Simulation summary

Crystal, Symmetry, System, measured, Method, Remark, Result
Ga2Al2P3As, Cm, "(010) surface, 3.9 Å film", -, HSE06@PBE, -, calculated smallest direct gap 2.909 eV
Ta2O2F3, C2/c, "Nb substituting for Ta, 1 in 8", -, DFT (PBE), doubtful, density of states within about 0.4 eV of the Fermi level 0.372 states/eV per atom
trigonal AlGaInAs3, P3m1, -, -, SevenNet-0 (machine-learned potential), -, volume 25.6 Å³/atom
rhombohedral ordered Ba0.5Sr0.5F2, R-3m, -, -, DFT-LDA, -, calculated smallest direct gap 6.713 eV
NiAs-type chromium antimonide, P6_3/mmc, -, -, DFT (PBEsol), -, net moment 1.30 μB/atom
(10-10)-oriented trigonal AlInCu2O4 surface, P-3m1, slab thickness = 10.8 Å, -, DFT (PBE), -, electron affinity 4.54 eV
(11-20)-oriented trigonal Cd2SrSb2 surface, P-3m1, slab thickness = 7.1 Å, -, DFT (PBEsol), -, electron affinity 3.63 eV
trigonal WTaS2Se2, P3m1, "neutral Ta vacancy, 24-atom host supercell, chemical potentials taken from the elemental phases", -, r2SCAN+D3(BJ), -, defect formation energy 4.56 eV
rhombohedral ordered Sn0.75Ge0.25I2, R-3m, -, -, DFT-LDA, -, bulk modulus 17 GPa
Hf2ZrTiS8, P2/m, "sheet, 2 layers", -, r2SCAN+rVV10, -, calculated smallest direct gap 0.921 eV
(100)-oriented tetragonal NiCoHfSi2 surface, I-4m2, slab thickness = 7.4 Å, -, DFT (PBEsol), "doubtful: the average over energy may be far from the value at the Fermi level itself, and can even change the other way", density of states within about 0.2 eV of the Fermi level 0.746 states/eV per atom
tetragonal LaCuOTe (lanthanum copper oxytelluride), P4/nmm, "(100) slab, slab thickness = 4.2 Å", -, DFT (PBE), -, surface energy 0.44 J/m2
rhombohedral ordered GaP0.5As0.5, R3m, "neutral P vacancy (site 1 of 2), 32-atom supercell", -, DFT-LDA, -, calculated gap between filled and empty levels 0.000 eV
tetragonal ZnMg3Se3S, P4/mmm, -, -, DFT (PBEsol), -, shear modulus (Hill average) 45.83 GPa; Young's modulus (Hill average) 113.4 GPa
Ga4TeSe3, P3m1, "neutral Ga-on-Te antisite, 32-atom cell", -, rVV10, -, mean outward shift of the defect site's first shell of neighbours -0.217 Å; largest shift of a host atom 0.265 Å
monoclinic ordered WSe0.5Te1.5, C2/m, "sheet, 2-layer", -, rev-vdW-DF2, doubtful, mean electron mass 0.51 m_e
(110)-oriented tetragonal ZnBa3P2S surface, P4/mmm, slab thickness = 13.2 Å, -, DFT (PBE), -, ionization energy 3.35 eV
rhombohedral CrNaSe2, R-3m, -, "ordered moment = 2.36 μB (for Cr, powder neutron diffraction)", DFT (PBEsol), -, largest spin moment on one atom 2.967 μB
(111)-oriented L12-ordered PtFe3 surface, -, slab thickness = 10.6 Å, -, MEAM (force field), -, surface energy 2.32 J/m2
orthorhombic ordered GeS0.25Se0.75, Pmc2_1, "sheet, 2-layer", -, rev-vdW-DF2, -, mean distance to the nearest neighbour 2.521 Å; height between the outermost atoms 8.125 Å; mean spacing of the layers 5.466 Å
In2Ga2Se3Te, P3m1, "Pb substituting for In (site 1 of 2), 1 in 8", -, PET-OMat-S (machine-learned potential), doubtful: it includes the strain energy of another functional's geometry, substitution energy 1.06 eV
TaHfSe4, -, sheet, -, MS2, -, work function 4.97 eV
Sc2BiO4Cl, P4/mmm, "neutral Bi vacancy, 32-atom cell, from the pure elements", -, MACE-MPA-0+D3(BJ) (machine-learned potential), -, defect formation energy 4.78 eV
(11-20)-oriented trigonal ordered Cd0.5Zn0.5S surface, P3m1, slab thickness = 5.9 Å, -, PBE+D3(BJ), -, calculated smallest direct gap 2.351 eV
cubic Ba2YTaO6 (barium yttrium tantalate), Fm-3m, "(110) slab, slab thickness = 9.0 Å", -, DFT (PBE), -, electron affinity 3.00 eV
Mo2NbTaS8, -, sheet, -, SevenNet-0 (machine-learned potential), -, energy of formation -0.97 eV/atom
Zn2GaAl3O8, R-3m, -, -, HSE06@PBE, -, calculated widest gap near the Fermi level 5.194 eV; calculated gap between filled and empty levels 5.194 eV
(10-11)-oriented hexagonal NbTa2C3 surface, P-62m, slab thickness = 5.0 Å, -, DFT (PBEsol), -, surface energy 2.44 J/m2
FeB-type TiSi, Pnma, -, "a = 6.55, b = 3.64, c = 4.99 Å (published cell of synthetic TiSi, on the paper's own axes)", DFT (PBE), -, lattice constant a 6.534 Å; lattice constant b 3.648 Å; lattice constant c 5.008 Å
trigonal AlAg, P3m1, "neutral H interstitial defect, silver-rich, 32 atoms/cell", -, DFT (PBEsol), -, defect formation energy 0.61 eV
GeBiScTe4, -, "neutral Sc vacancy in a sheet, 28-atom host supercell, chemical potentials taken from the elemental phases", -, PET-OMat-S (machine-learned potential), "doubtful: the cell, or its vacuum, may be too small for this result", defect formation energy 3.57 eV
trigonal ZnI2O6, P3, "sheet, thickness 1 layer", -, PBE+D3(BJ), doubtful, ionization energy 5.21 eV